{"formula": "monoclinic HfO2", "sg": "P21/c", "case": "Nb substituting for Hf, 25% Nb", "experiment": "undoped HfO2 (monoclinic, P21/c): band gap = 5.7 eV", "xc": "DFT (PBE)", "calculated maximum bandgap in the neighbourhood of the Fermi energy [eV]": 2.885, "calculated electronic gap between occupied and empty levels [eV]": 0.141}
{"formula": "Sc3GaAlN5", "sg": "Cm", "xc": "DFT (r2SCAN)", "calculated maximum bandgap in the neighbourhood of the Fermi energy [eV]": 1.064, "calculated electronic gap between occupied and empty levels [eV]": 1.064}
{"formula": "α-Ga2O3", "sg": "R-3c", "case": "neutral Li interstitial, 40-atom cell", "experiment": "undoped Ga2O3 (α, corundum, R-3c): band gap = 5.1 eV", "xc": "DFT (PBEsol)", "calculated maximum bandgap in the neighbourhood of the Fermi energy [eV]": 3.004, "calculated electronic gap between occupied and empty levels [eV]": 0.000}
{"formula": "CaSO4", "sg": "P6222", "case": "neutral S interstitial, 36-atom cell", "xc": "PW91", "calculated maximum bandgap in the neighbourhood of the Fermi energy [eV]": 2.025, "calculated electronic gap between occupied and empty levels [eV]": 1.257}
{"formula": "ScGe2NbO8", "sg": "I-4", "case": "neutral V_Ge center (site 1 of 2), 24-atom supercell", "xc": "optB88-vdW", "calculated maximum bandgap in the neighbourhood of the Fermi energy [eV]": 2.503, "calculated electronic gap between occupied and empty levels [eV]": 0.094}
{"formula": "Sr2Li2CTe", "sg": "Pmn2_1", "case": "neutral V_Li center (11-fold site), 24-atom supercell", "xc": "revPBE", "calculated maximum bandgap in the neighbourhood of the Fermi energy [eV]": 0.361, "calculated electronic gap between occupied and empty levels [eV]": 0.000}
{"formula": "Na4SeSO8", "sg": "F222", "case": "neutral Na_i center, 28-atom supercell", "xc": "HSE06@PBE", "calculated maximum bandgap in the neighbourhood of the Fermi energy [eV]": 2.234, "calculated electronic gap between occupied and empty levels [eV]": 2.162, "total spin moment per cell [μB]": 1, "highest spin moment of any atom [μB]": 0.200}
{"formula": "cubic STO", "sg": "Pm-3m", "experiment": "band gap = 3.3 eV (perovskite)", "xc": "hybrid DFT (HSE06)", "calculated maximum bandgap in the neighbourhood of the Fermi energy [eV]": 3.295, "calculated electronic gap between occupied and empty levels [eV]": 3.295}
{"formula": "Ruddlesden–Popper Ti2Sr3O7", "sg": "I4/mmm", "experiment": "band gap = 3.14 eV (powder, UV-visible diffuse reflectance)", "xc": "LDA+U", "calculated maximum bandgap in the neighbourhood of the Fermi energy [eV]": 2.232, "calculated electronic gap between occupied and empty levels [eV]": 2.232}
{"formula": "Sn2SSe3", "sg": "P3m1", "case": "neutral V_Se center (site 2 of 3), 24-atom supercell", "xc": "HSE06@PBE", "calculated maximum bandgap in the neighbourhood of the Fermi energy [eV]": 0.588, "calculated electronic gap between occupied and empty levels [eV]": 0.588}
{"formula": "Zr2Co2PSb", "sg": "R3m", "case": "neutral Co vacancy (next to 1 P, 3 Sb and 4 Zr), 24-atom cell", "xc": "DFT (PBEsol)", "calculated maximum bandgap in the neighbourhood of the Fermi energy [eV]": 0.837, "calculated electronic gap between occupied and empty levels [eV]": 0.000}
{"formula": "MgTiO3", "case": "neutral Ti-on-Mg antisite in a sheet, 30-atom cell", "xc": "DFT (r2SCAN)", "calculated maximum bandgap in the neighbourhood of the Fermi energy [eV]": 2.427, "calculated electronic gap between occupied and empty levels [eV]": 0.000}
{"formula": "defect chalcopyrite zinc thiogallate", "xc": "r2SCAN+D3(BJ)", "calculated maximum bandgap in the neighbourhood of the Fermi energy [eV]": 2.929, "calculated electronic gap between occupied and empty levels [eV]": 2.929}
{"formula": "CaF2", "sg": "I4/mmm", "case": "neutral Cu interstitial, under +1% of biaxial strain in the (001) plane, 24-atom cell", "experiment": "undoped CaF2 (Fm-3m): band gap = 11.8 eV", "xc": "HSE06+D3(BJ)", "remark": "doubtful", "calculated maximum bandgap in the neighbourhood of the Fermi energy [eV]": 2.939}
{"formula": "Al4Ga3P7", "sg": "R3m", "case": "neutral Ga_Al center (site 2 of 4), 42-atom supercell", "xc": "DFT (LDA)", "calculated maximum bandgap in the neighbourhood of the Fermi energy [eV]": 1.468, "calculated electronic gap between occupied and empty levels [eV]": 1.468}
{"formula": "chromium silicon telluride (CrSiTe3)", "case": "atomically thin sheet", "xc": "HSEsol", "remark": "doubtful: the k-points may have missed a band edge, or a crossing of bands", "calculated maximum bandgap in the neighbourhood of the Fermi energy [eV]": 1.369, "calculated electronic gap between occupied and empty levels [eV]": 1.369}
{"formula": "cobalt aluminum oxide (CoAl2O4)", "sg": "Fd-3m", "case": "neutral V_Co center, 28-atom supercell", "experiment": "CoAl2O4 (Fd-3m): band gap = 3.9 eV (powder, nanostructure, diffuse reflectance)", "xc": "r2SCAN+rVV10", "calculated maximum bandgap in the neighbourhood of the Fermi energy [eV]": 0.843, "calculated electronic gap between occupied and empty levels [eV]": 0.000}
{"formula": "Al4P2AsSb", "sg": "P-42m", "case": "neutral As vacancy, 32-atom cell", "xc": "LAK", "calculated maximum bandgap in the neighbourhood of the Fermi energy [eV]": 0.937, "calculated electronic gap between occupied and empty levels [eV]": 0.000}
{"formula": "AlInCTe", "sg": "R3m", "case": "neutral V_C center, 28-atom supercell", "xc": "DFT (PBEsol)", "calculated maximum bandgap in the neighbourhood of the Fermi energy [eV]": 0.751, "calculated electronic gap between occupied and empty levels [eV]": 0.000}
{"formula": "PtTe2", "case": "P substituting for Te in a sheet, 4.17% P", "xc": "hybrid DFT (HSE06)", "calculated maximum bandgap in the neighbourhood of the Fermi energy [eV]": 0.576, "calculated electronic gap between occupied and empty levels [eV]": 0.576, "total spin moment per cell [μB]": 1, "highest spin moment of any atom [μB]": 0.205}
{"formula": "Ga3AlO6", "sg": "R3", "case": "neutral Al vacancy, 40-atom cell", "experiment": "Al0.5Ga1.5O3 (alloy, monoclinic beta, C2/m): band gap = 5.15 eV (film, XPS energy loss onset)", "xc": "PW91", "calculated maximum bandgap in the neighbourhood of the Fermi energy [eV]": 2.966, "calculated electronic gap between occupied and empty levels [eV]": 0.000}
{"formula": "ZrO2", "sg": "P42/nmc", "case": "neutral Li interstitial, 24-atom cell", "experiment": "undoped ZrO2 (tetragonal, P42/nmc): band gap = 5.8 eV", "xc": "DFT (PBEsol)", "remark": "doubtful: the moment doesn't fit the electron count, so bands are partly filled on this k-mesh", "calculated maximum bandgap in the neighbourhood of the Fermi energy [eV]": 3.944, "calculated electronic gap between occupied and empty levels [eV]": 0.000}
{"formula": "lithia (Li2O)", "sg": "R-3m", "case": "N_O center, biaxial ε∥ = +2% on (111), 12.5% N", "experiment": "undoped Li2O (Fm-3m): band gap = 8.0 eV (single crystal)", "xc": "DFT (PBEsol)", "calculated maximum bandgap in the neighbourhood of the Fermi energy [eV]": 3.551, "calculated electronic gap between occupied and empty levels [eV]": 0.000}
{"formula": "In4Se3S", "case": "Cd_In center (site 4 of 4) in a sheet, 6.25% Cd-doped", "xc": "DFT (PBEsol)", "calculated maximum bandgap in the neighbourhood of the Fermi energy [eV]": 1.185, "calculated electronic gap between occupied and empty levels [eV]": 0.134}